HSE06 run on ordered Si0.5Sn0.5 [R-3m, no. 166], -1% uniaxial strain along [0001] finished: calculated band gap = 0.00 eV
GW (G0W0 from HSE06) run on CaTlInBr3Cl [Cm, no. 8] finished: calculated band gap = 4.72 eV
HSE06 run on PNO [Cc, no. 9], +1% biaxial strain in the (001) plane finished: calculated band gap = 6.70 eV
HSE06 run on In5NP4 [R3m, no. 160], +1.5% uniaxial strain along [0001] finished: calculated band gap = 0.00 eV
HSE06 run on BaP2B2O7 [R-3m, no. 166] finished: calculated band gap = 5.43 eV
HSE06 run on Hf3TaPd2 [P4mm, no. 99], on the lattice of Hf3ZrPd2 finished: calculated band gap = 0.00 eV
HSE06 run on YGaOSe2 [P4/nmm] finished: calculated band gap = 1.77 eV
LAK run on TaWMoAs3 [R3, no. 146] finished: calculated band gap = 0.00 eV
HSE06 run on KInS2 [R3m, no. 160], on the lattice of TlInS2 finished: calculated band gap = 2.91 eV
HSE06 run on Mg4GeS5 [I4] finished: calculated band gap = 1.78 eV
DD-RSH-CAM run on MgCd2HgS4 [Pm], -2.4% uniaxial strain along [001] finished: calculated band gap = 2.67 eV
TASK run on Zn2Cd2SeTe3 [C2, no. 5], on the lattice of Zn2Cd2STe3 finished: calculated band gap = 2.19 eV
HSE06 run on Mg2Sc2MoWO8 [C2/m], +1.5% uniaxial strain along [010] (remark: not the ground state) finished: calculated band gap = 1.78 eV
HSE06 run on PdAl2 [Fm-3m, no. 225], +2.4% biaxial strain in the (001) plane finished: calculated band gap = 0.00 eV
HISS run on Nb2Ru [P-3m1], at 6 GPa finished: calculated band gap = 0.00 eV
HSE06 run on GeSe [Pmmn, no. 59] finished: calculated band gap = 0.56 eV [lab value: GeSe (Pnma): band gap 1.0 eV (single crystal, optical absorption)]
HSE12s run on W3In [Pm-3n, no. 223] finished: calculated band gap = 0.00 eV
HSE06 run on YSc3P4 [Pm-3m, no. 221] finished: calculated band gap = 0.00 eV
MS1 run on Cd4Hg2S4TeSe [P1, no. 1], +4.5% biaxial strain in the (001) plane finished: calculated band gap = 0.29 eV
HSE06 run on Li2Ga2Se3Te [C2], -2% biaxial strain in the (010) plane finished: calculated band gap = 2.96 eV
PBE0-1/3 run on tetragonal SiS2 [I-42d, no. 122], +1.6% biaxial strain in the (001) plane, other dimensions held finished: calculated band gap = 5.71 eV
mBJ run on Ba2CaO3 [Immm], on the lattice of Ba2SrO3 finished: calculated band gap = 3.63 eV
sX-LDA run on ordered Cd0.5Hg0.5Se [Cm, no. 8] finished: calculated band gap = 0.59 eV
r2SCAN+D3(BJ) run on Sn2TiS2Se4 [P-3m1, no. 164], +1.5% biaxial strain in the (0001) plane finished: calculated band gap = 0.36 eV